First-principles data

Cs2SnClBr5 in I4mm
functional: rev-vdW-DF2
remark: doubtful
hole eff. mass (directional harmonic avg.): 1.086 m0

WAs in Cmcm
functional: HSE06
volume per atom: 16 Å³ per atom

Mn-Co compound MnCo8 in I4/mmm
functional: vdW-DF2
remark: doubtful: it includes the strain energy of another functional's geometry
enthalpy of formation: 0.1 eV/atom

Zr-Ni-Cd compound ZrNi2Cd3 in P6/mmm
functional: HSE06
remark: doubtful: it includes the strain energy of another functional's geometry
enthalpy of formation: 0.1 eV/atom

cubic KNbO3
functional: HSE12
calculated bandgap energy: 3.2 eV

zinc telluride (ZnTe) in P42/mnm
functional: PBEsol
volume per atom: 29 Å³ per atom
experimental value: ZnTe (F-43m): volume 28.22 Å³/atom (diffraction)

Ca2MnI6 in P-31m, at 2 GPa
functional: r2SCAN+rVV10
net spin moment: 0.6 μ_B/atom

Lu2TeS in P63/mmc
functional: r²SCAN
ρ_calc: 9.251 g/cm^3
average nearest-neighbor distance: 2.757 Å
unit cell dimension a: 3.945 Å
c lattice constant: 13.57 Å
smallest separation between any lutetium atom and another atom: 2.662 Å